Computed values

compound; space group; theory; result; experiment
Sr₂Mg₂Cu; No. 15; r2SCAN; "interband ε2 (0.5 eV) 84; interband ε2 (0.75 eV) 51; interband ε2 (1 eV) 32; interband ε2 (1.25 eV) 24; interband ε2 (1.5 eV) 15; interband ε2 (2 eV) 9.1"; -
SrCoSb₂; No. 11; r2SCAN+rVV10; resistivity times mean free path along worst axis 136 ×10⁻¹⁶ Ω m²; -
Ba₂Ag₃Ga; No. 44; r2SCAN; "mean Bader basin volume (Ba) 29.3 Å³; mean Bader basin volume (Ag) 30.3 Å³; mean Bader basin volume (Ga) 28.6 Å³"; -
ordered Ta₇W₀.₅Mo₀.₅; No. 123; r2SCAN; "unscreened plasma energy of free electrons 7.83 eV; least unscreened plasma energy over polarisations 7.77 eV; lowest plasmon 22.51 eV; plasmonic quality −ε1/ε2 at 633 nm 0.14; sunlight absorbed by an opaque piece 33 %; daylight through a 10 nm film 35 %"; -
Sn₃Se₂S₂; No. 12; r2SCAN+rVV10; elastic constant (C46) 0.8 GPa; -
Nb₂Co₂Pt; No. 127; r2SCAN; calculated band gap with spin-orbit coupling 0.00 eV; -
La₃Ni₂O₇; No. 139; r2SCAN+U; "shear modulus 83.0 GPa; Young's modulus 215 GPa; Poisson ratio 0.29; density 7.13 g/cm³; hydrostatic bulk modulus 173 GPa; universal anisotropy index 0.15"; La3Ni2O7 (bilayer Ruddlesden-Popper (2222), Cmcm): bulk modulus = 143.6 GPa (single crystal, high-pressure single-crystal XRD)
NiAs-type NiTe; P63/mmc; r2SCAN; "interband ε2 (0.5 eV) 90; interband ε2 (0.75 eV) 72; interband ε2 (1 eV) 43; interband ε2 (1.25 eV) 27; interband ε2 (1.5 eV) 21; interband ε2 (2 eV) 11"; -
Hf₃NbC₄; No. 65; r2SCAN; "states at Fermi level with spin-orbit coupling 0.19 per eV per atom; cohesive energy with spin-orbit coupling 7.85 eV/atom"; -
GdRu₃B₂; No. 191; r2SCAN; "unscreened plasma energy of free electrons 4.54 eV; least unscreened plasma energy over polarisations 3.87 eV; lowest plasmon 16.39 eV; plasmonic quality −ε1/ε2 at 633 nm 0.16; sunlight absorbed by an opaque piece 40 %; daylight through a 10 nm film 33 %"; -
Na₂H₂Te; No. 15; r2SCAN shifted to the HSE06 gap; "refractive index at 589 nm (at 34° from a) 2.10; refractive index at 589 nm (along b) 2.17; refractive index at 589 nm (at 55° from c) 2.17"; -
Nb₆RuIr₅; No. 12; r2SCAN; "nearest neighbours (Nb–Ir) 2.78 Å; nearest neighbours (Nb–Ru) 2.78 Å"; -
PdSeO₃; No. 12; r2SCAN+rVV10 shifted to the HSE06 gap; "calculated onset above band gap 0.78 eV; onset of direct absorption at 10 per μm 3.54 eV; direct absorption at 589 nm 0.00 per μm; efficiency of an ideal solar cell 0.5 μm thick by direct absorption 5.7 %"; -
K2LiAlCl6; Fm-3m; r2SCAN shifted to the HSE06 gap; "refractive index at long wavelengths 1.69; electronic permittivity 2.84; refractive index at 589 nm 1.71; Abbe number 51; onset of direct absorption at 1 per μm 6.11 eV; calculated onset above band gap 0.58 eV"; -
Li4GeTcO6; C2; r2SCAN; "electrons per atom (filled shells, Ge 4s) 0.6; band centre from the valence band top (filled shells, Ge 4s) -8.35 eV; electrons per atom (filled shells, Ge 4p) 0.9; band centre from the valence band top (filled shells, Ge 4p) -5.81 eV; electrons per atom (filled shells, Tc 4d) 4.8; band centre from the valence band top (filled shells, Tc 4d) -3.29 eV"; -
GdSb₅O₁₂; No. 166; r2SCAN; site moments (Gd) 6.95 μB; -
Y₂ScZn₂; No. 127; r2SCAN; "nearest neighbours (Zn–Zn) 2.83 Å; nearest neighbours (Y–Zn) 2.95 Å; nearest neighbours (Sc–Zn) 3.13 Å"; -
Li5PuO5; C2/m; r2SCAN+U; largest spin moment within a sphere 2.72 μB; -
InPSe₂S₂; No. 1; r2SCAN+rVV10; mean electron effective mass 1.10 m_e; -
Sc2SiO5; I41/amd; r2SCAN; "elastic constant (C11) 360 GPa; elastic constant (C12) 121 GPa; elastic constant (C13) 114 GPa; elastic constant (C33) 230 GPa; elastic constant (C44) 98.3 GPa; elastic constant (C66) 91.4 GPa"; -
C₆H₈N₆; No. 15; r2SCAN+rVV10; formation energy -0.01 eV/atom; -
Rb₂KTl₃Br₆; No. 12; r2SCAN+rVV10; "electron mass (at 20° from [10−1]) 0.69 m_e; electron mass (across that direction) 0.39 m_e"; -
BaPtGa₆; No. 123; r2SCAN; volume 20.2 Å³/atom; -
Rb₂Y₂NpS₆; No. 12; r2SCAN+rVV10; "electron mass (along b) 2.1 m_e; electron mass (along a) 5.6 m_e"; -